Computed values

At the rigid-ion Morse (force field) level, ordered BaSi0.25Ge0.75O3 [P1, no. 1] shows a vt (polycrystal) of 1.945 km s⁻¹ and an elastic Debye temperature θD of 249.3 K.
When GaSb (F-43m) is measured, the bulk modulus is 56 GPa (zincblende). At the PBEsol+D3 level, zinc-blende GaSb [F-43m, no. 216] shows an incompressibility of 53 GPa.
According to TPSS, a sheet of CoCl2 [P-3m1] (3 layers) has an electron affinity of 5.61 eV.
According to LAK, the neutral hafnium vacancy in Hf4Co7Ge6 [Im-3m, no. 229] (34-atom supercell, elemental reference states) (remark: doubtful: it includes the strain energy of another functional's geometry) has a defect formation energy of 2.52 eV.
At the DFT (LDA) level, the neutral germanium vacancy in ordered Ge0.5SiSn0.5C [P3m1, no. 156] (supercell size: 24 atoms) shows a density of states within about 0.4 eV of the Fermi energy of 0.207 states/eV per atom.
At the DFT (LDA) level, B substituting for C (site 6 of 6) in GeSi5C6 [P3m1] (1 in 24) (remark: doubtful: it includes the strain energy of another functional's geometry) shows a ΔE_sub of 1.62 eV.
At the GFN1-xTB (tight binding) level, a phosphorus-for-carbon substitution in Si7C [P-43m, no. 215] (sublattice concentration 1/4) shows a density of states within about 0.4 eV of the Fermi energy of 0.146 states/eV per atom.
At the DFT (LDA) level, the (11-20) surface of ScZnAlO4 [R3m, no. 160] (6.4 Å thin film) shows a surface energy γ of 1.41 J/m^2.
At the PBE+D3(BJ) level, a sheet of Sb4Ga2Se6Te3 [Cm] (2 layers) (remark: doubtful: the gap is so narrow that the bands may be inverted) shows a hole conductivity effective mass (directional harmonic mean) of 0.576 m_e.
According to DFT-PBEsol, the (001) surface of TaMo2 [Cmcm, no. 63] (11.2 Å thin film) has a surface energy γ of 3.10 J/m^2.
According to DFT-PBE, a neutral Co-on-Ni antisite in Ru2CoNiAl4 [R-3m] (32-atom cell) has a density of states within about 0.4 eV of the Fermi energy of 0.289 states/eV per atom.
At the DFT (r2SCAN) level, a tantalum-for-hafnium substitution in ordered Hf0.25Zr0.75N [Pm-3m, no. 221] (sublattice concentration 1/4) shows a density of states within about 0.4 eV of the Fermi energy of 0.296 states/eV per atom.
At the DFT (r2SCAN) level, a two-dimensional (2D) nanosheet of Si2GeP3 (remark: doubtful: the result may have an error that comes from the set-up or the analysis) shows an ionization energy of 5.99 eV.
When Ga3P2Sb (alloy, F-43m) is measured, the band gap is 1.65 eV (film). According to DFT (LDA), a neutral gallium-on-phosphorus antisite defect in Ga3P2Sb [I-4m2, no. 119] (supercell size: 30 atoms) has a calculated largest eigenvalue gap in the neighborhood of the Fermi level of 0.394 eV and a calculated occupied-unoccupied gap of 0.000 eV.
According to Stillinger-Weber (force field), CdZn5S4Se2 [Cm, no. 8] has an average volume per atom of 21.7 Å³ per atom.
At the DFT (LDA) level, the neutral zinc vacancy in NaZnAs [P4/nmm, no. 129] ((001) biaxial strain ε = +2.25%, 24-atom cell, relative to the pure elements) (remark: doubtful: it includes the strain energy of another functional's geometry) shows a defect formation energy of 1.30 eV.
According to DFT-PBE, a tin-for-aluminum substitution in Zr2AlN MAX phase (sublattice concentration 1/8) has a density of states within about 0.4 eV of the Fermi energy of 0.377 states/eV per atom.
According to DFT-PBEsol, the (001) surface of SrSi2 [P4332] (8.1 Å film) has an E_vac − EF of 3.65 eV.
According to rev-vdW-DF2, NbWSe4 [Cm, no. 8] has an average volume per atom of 21.0 Å³ per atom.
According to DFT-PBE, GeSi2 [P3m1] has an average volume per atom of 21.5 Å³ per atom.
According to hybrid DFT (HSE06), a slab model of the (010) surface of YScInN3 (~7 Å thick, indexed on the ordered crystal's axes, outermost Y replaced by Ga) has a calculated minimum direct band gap of 1.293 eV.
According to DFT (r2SCAN), the (010) surface of Ni3Sn3Bi [Cm] (8.2 Å film) has an average distance from each atom to its closest neighbor of 2.566 Å, a slab thickness between the outermost nuclei of 6.543 Å and a shortest interatomic distance d_min of 2.525 Å.
When Cs2GeCl6 (Fm-3m) is measured, a = 10.21 Å (I1_1). At the DFT-PBEsol level, Cs2GeCl6 [Fm-3m, no. 225] shows an a of 10.16 Å.
According to DFT-PBE, the (11-20) surface of MgIn2TiN4 [P-6m2, no. 187] (8.8 Å thin film) (remark: doubtful: it includes the strain energy of another functional's geometry) has a surface energy γ of 1.23 J/m^2.
According to PBE+U, the neutral titanium vacancy (site 1 of 2) in ordered Ba0.5Sr0.5TiO3 [R3m, no. 160] (supercell size: 30 atoms) has a total spin moment per cell of 3.993 μB and a maximum site-projected spin moment of 0.849 μB.
According to r²SCAN+D3(BJ), the (10-10) surface of Zn3Si2GeN6 [P31m, no. 157] (14.0 Å thin film) has an electron affinity of 4.36 eV.
At the DFT-PBEsol level, ordered Ga0.75In0.25P0.75As0.25 [P1, no. 1] shows an average volume per atom of 22.0 Å³ per atom.
According to DFT-PBE, the (010) surface of AgAl3 [P2/c, no. 13] (11.5 Å thin film) has a surface energy γ of 0.78 J/m^2.
At the DFT-PBEsol level, the (100) surface of Pd3Ag [I4/mmm, no. 139] (7.8 Å thin film) (remark: doubtful) shows a density of states within about 0.2 eV of the Fermi energy of 1.247 states/eV per atom.
According to PET-OMat-S (machine-learned potential), the (11-20) surface of CuPt-ordered InAs0.5Sb0.5 (6.7 Å thin film) has a surface energy γ of 0.39 J/m^2.
According to DFT (r2SCAN), an iron-for-indium substitution in zinc-blende InAs (sublattice concentration 1/16) has a maximum site-projected spin moment of 3.425 μB.
At the PBE+D3(BJ) level, a two-dimensional (2D) nanosheet of PtS2 [P-3m1, no. 164] (1 ML) shows an enthalpy of formation of -0.33 eV atom⁻¹.